Computed values

trigonal Zn2HgMgTe4 (P3m1), Hg_Mg⁰ center, 32 atoms per supercell by HSE06 → calculated widest band gap in the vicinity of the Fermi level 1.234 eV, calculated HOMO-LUMO gap 1.234 eV
monoclinic YKGeS4 (P2_1), Se_S center (site 3 of 4), 1/16 substitution by HISS → calculated widest band gap in the vicinity of the Fermi level 3.953 eV, calculated HOMO-LUMO gap 3.953 eV [experimental value: undoped YKGeS4 (P21): band gap 3.15 eV]
2H-YCuO2 (P63/mmc) by vdW-DF2 → calculated widest band gap in the vicinity of the Fermi level 2.900 eV, calculated HOMO-LUMO gap 2.900 eV [experimental value: YCuO2 (phase not stated): optical gap 3.5 eV]
monoclinic Ga7P6As (Cm), Ge_P center (site 4 of 6), 1/12 substitution by r²SCAN → calculated widest band gap in the vicinity of the Fermi level 1.429 eV, calculated HOMO-LUMO gap 0.000 eV
Pb2CdSn3S6 (P-1) by LDA → calculated widest band gap in the vicinity of the Fermi level 0.271 eV, calculated HOMO-LUMO gap 0.271 eV
TaCoGe (F-43m), Ni substituting for Co, 1 in 8 by r²SCAN → calculated widest band gap in the vicinity of the Fermi level 1.269 eV, calculated HOMO-LUMO gap 0.000 eV
Pb3Mn3P2TeO14 (P321), neutral Te-on-Pb antisite, 46-atom cell by vdW-DF2 (remark: not the ground state) → calculated widest band gap in the vicinity of the Fermi level 1.214 eV, calculated HOMO-LUMO gap 1.214 eV
Na3CrH6 (R-3) by r²SCAN → calculated widest band gap in the vicinity of the Fermi level 3.103 eV, calculated HOMO-LUMO gap 3.103 eV
Y2VO5 (C2/c) by HISS → calculated widest band gap in the vicinity of the Fermi level 4.035 eV, calculated HOMO-LUMO gap 4.035 eV, largest atomic spin magnetic moment 0.781 Bohr magnetons
trigonal ZnCd4MgTe6 (P3m1) by HSE06 → calculated widest band gap in the vicinity of the Fermi level 1.719 eV, calculated HOMO-LUMO gap 1.719 eV
MgSiO3 ilmenite by MVS → calculated widest band gap in the vicinity of the Fermi level 7.490 eV, calculated HOMO-LUMO gap 7.490 eV [experimental value: MgSiO3 (enstatite, Pbca): band gap 8.8 eV (300 K, normal-incidence specular reflectance)]
rhombohedral AlIn6As6Sb (R3m) by r²SCAN0 → calculated widest band gap in the vicinity of the Fermi level 1.032 eV, calculated HOMO-LUMO gap 1.032 eV